DFT results

Crystal	Space group	expt.	Theory	Atomic volume [Å^3/atom]
Cu2BeSiTe4	I-42m	-	HSEsol	24.4
Li2PdGe	F-43m	-	r2SCAN	13.7
Ag4TeSe2	C2/m	-	r2SCAN	24.7
Bi2Sb2Se3	R-3m	-	optB86b-vdW	29.6
MgAl2Te4	I-4	-	r2SCAN+rVV10	32.3
BaZnAsH	P4/nmm	-	r2SCAN+rVV10	20.9
Li3YIn4	R32	-	r2SCAN+rVV10	22.0
Ti3SiC2	P63/mmc	volume 11.96 Å³/atom (diffraction)	r2SCAN	12.0
CuCrTiS4	Imma	-	r2SCAN	17.5
Lu2SiI2	R-3m	-	r2SCAN	31.8
Ba2HfO4	I4/mmm	-	r2SCAN+rVV10	16.5
InSb-IV	Cmcm	InSb (F-43m): volume 34.12 Å³/atom (diffraction)	r2SCAN+rVV10	27.9